First-principles data

compound & space group & system & theory & remark & result & experimental value \\
\hline
Na3PO3S & R3c & - & r2SCAN, static, by perturbation theory & - & powder's static d 1.43 pm/V; largest static d for like polarisations 1.60 pm/V & - \\
SrCdBi2 intermetallic & I4/mmm & - & r2SCAN & - & energy of formation -0.6 eV/atom & - \\
thallium barium niobium oxide TlBa2Nb3O10 & P4/mmm & - & r2SCAN, averaged at 300 K & - & mean hole mass 2.18 mₑ & - \\
cesium copper phosphide CsCu6P2 & P4/mmm & - & r2SCAN+rVV10, from the Fermi surface & - & mean plasma frequency 4.37 eV & - \\
Li3Ge2Cl7 & P-1 & - & r2SCAN+rVV10 & without LO-TO splitting & top optical phonon 367 cm-1 & - \\
tetragonal Rb2KInF6 & - & - & r2SCAN & - & static permittivity 8 & - \\
lithium platinum zinc hydride LiPt3Zn2H & P4/mmm & - & r2SCAN & - & volume 12 Å³/atom & - \\
In2Te3 (diindium tritelluride) & Pmmn & - & r2SCAN+rVV10 & - & mean electron mass 0.25 m_e & In2Te3 (F-43m): electron mass 0.7 m_e (300 K) \\
NbS (niobium monosulfide) & I4_1md & - & r2SCAN & - & density 6.64 g/cm³; cohesive energy 5.77 eV/atom; states at Fermi level 0.525 per eV per atom & - \\
KLi2SbS4 & I-42m & - & r2SCAN & - & energy of formation -1.0 eV/atom & - \\
Na2Tl2SiSe4 & C2/c & - & r2SCAN+rVV10 & - & density 5.40 g/cm³; energy above competing phases 10 meV/atom; cohesive energy 3.33 eV/atom & - \\
kyawthuite (bismuth antimonate) & - & - & DD-RSH-CAM with spin-orbit coupling & - & theoretical band gap 4.9 eV & - \\
ThHg intermetallic & P4/mmm & - & r2SCAN & - & energy of formation -0.3 eV/atom & - \\
Pd2SCl2 & I41/amd & - & r2SCAN+rVV10 & - & net moment 0.0 μB/atom & - \\
lanthanum scandium nitride La3ScN4 & Cmmm & - & r2SCAN & - & net moment 0.0 μB/atom & - \\
BaMg3Al2 intermetallic & P6/mmm & wavelength: 250, thickness: 10 & PBEsol & - & least plasma energy over polarisations 4.10 eV; ratio of the second-greatest to the greatest of the three principal plasma energies 0.78; reflectance at 250 nm 70 %; plasmonic quality −ε1/ε2 at 250 nm 2.01; lightness L* 85; redness a* 0.00 & - \\
(NO2F)(ClF5) & Cm & - & HSE06 & - & theoretical band gap 5.3 eV & - \\
Cs2SnBi2 & Ibam & - & r2SCAN & - & theoretical least direct gap 0.89 eV & - \\
BeNF7 & Cmc2_1 & - & optB86b-vdW & - & energy of formation -1.4 eV/atom & - \\
Al3B4N & Cm & - & PBEsol & - & rise of pressure for each kelvin at fixed volume and 300 K by PBEsol 2.79 MPa/K & - \\
YPt2Al2 intermetallic & I4/mmm & - & r2SCAN & - & density 9.60 g/cm³; energy above competing phases -2 meV/atom; cohesive energy 5.75 eV/atom; states at Fermi level 0.51 per eV per atom & - \\
titanium gallium carbide Ti2Ga2C & P6_3/mmc & - & PBEsol & - & volume 15 Å³/atom & - \\
sodium zinc tin sulfide Na2ZnSnS4 & I-42m & - & r2SCAN+rVV10 & - & net moment 0.0 μB/atom & - \\
sodium bismuth tin telluride NaBiSn2Te4 & C2/m & - & r2SCAN & - & volume 33 Å³/atom & - \\
lithium lanthanum fluoride LiLaF4 & I4_1/a & temperature: 300 & Boltzmann equation in PET-MAD (on a structure that the potential relaxed and DFT didn't) & - & mean lattice thermal conductivity at 300 K by the Boltzmann equation in a learned potential 3.20 W/(m K); lattice thermal conductivity in its best direction at 300 K by the Boltzmann equation in a learned potential 3.70 W/(m K); lattice thermal conductivity in its worst direction at 300 K by the Boltzmann equation in a learned potential 3.00 W/(m K); ratio of the best direction's lattice thermal conductivity to the worst's at 300 K by the Boltzmann equation in a learned potential 1.23; mean lattice thermal conductivity with one isotope of each element at 300 K by the Boltzmann equation in a learned potential 3.20 W/(m K); mean width of the phonons, as a share of their frequency, at 300 K by the Boltzmann equation in a learned potential 2.8 % & - \\
ScPSO7 & P1 & - & r2SCAN & - & volume 13 Å³/atom & - \\
calcium aluminum boride CaAl3B & I4mm & - & r2SCAN & - & volume 16 Å³/atom & - \\
NaBiO3 & Fd-3m & - & r2SCAN & - & electronic permittivity 4.61; lowest optical vibration 79 cm⁻¹; highest vibration at Γ, with the longitudinal shift 697 cm⁻¹; frequency of Na in step with its own copies 129 cm⁻¹ & - \\
KGe2Br5 & I4/mcm & - & r2SCAN+rVV10 & - & energy of formation -0.9 eV/atom & - \\
SrZnO2 (strontium zinc oxide) & P4/mmm & - & HSE06 & - & theoretical band gap 0.6 eV & SrZnO2 (Pnma): band gap 3.95 eV (nanostructure, optical absorption edge) \\
Suzuki phase Li6MgBr8 & - & - & r2SCAN & - & net moment 0.0 μB/atom & - \\
SbBr2Cl & Cc & - & PBE+D3 & - & volume 33 Å³/atom & - \\